Computed values

the hafnium zirconium nitride Hf₄ZrN₅ (R-3m) (+2% equibiaxial strain in (010)) was studied in DFT-PBEsol, where its atomic volume equals 12 A^3/atom.
the cadmium zinc sulfide CdZnS₂ (P-4m2) was studied in PBE+D4, where its atomic volume equals 22 A^3/atom.
Cu₄CdZnSn₂S₈ (P-42m) was studied in PET-MAD-S 1.6 (machine-learned potential), where its atomic volume equals 21 A^3/atom.
lithium manganese(III) oxide (P-1) was studied in MACE-MPA-0 (machine-learned potential), where its atomic volume equals 10 A^3/atom. When LiMnO2 (Pmmn) is measured, the volume is 9.23 Å³/atom (diffraction).
Within DFT-PBE, Sn₃Si₃C₄Ge₂ (P3m1) (20 GPa) is found to have an atomic volume of 14 A^3/atom.
the barium copper gallium phosphide BaCuGaP₂ (I-4m2) was studied in DFT-PBEsol, where its atomic volume equals 20 A^3/atom.
Within DFT-PBE, Ag₂CuSn intermetallic (Pmn2₁) (-1.2% equibiaxial strain in (001)) is found to have an atomic volume of 18 A^3/atom.
Within DFT-PBEsol, SiGe₃S₈ (C2) is found to have an atomic volume of 23 A^3/atom.
Within SevenNet-l3i5 (machine-learned potential), Li₂AuSn intermetallic (F-43m) (-2.4% equibiaxial strain in (111)) is found to have an atomic volume of 17 A^3/atom. Measurements on unstrained Li2AuSn (F-43m) find a volume of 16.68 Å³/atom (diffraction).
Within SevenNet-0 (machine-learned potential), the silver bismuth vanadium oxide AgBiV₄O₁₂ (P-1) is found to have an atomic volume of 16 A^3/atom.
γ-lithium phosphate was studied in MACE-MPA-0 (machine-learned potential), where its atomic volume equals 10 A^3/atom. Experiment gives it a volume of 9.85 Å³/atom (diffraction).
Within DFT (r2SCAN), Cs2TiF6 (P-3m1) is found to have an atomic volume of 18 A^3/atom. When it is measured, the volume is 18.59 Å³/atom (295 K, diffraction).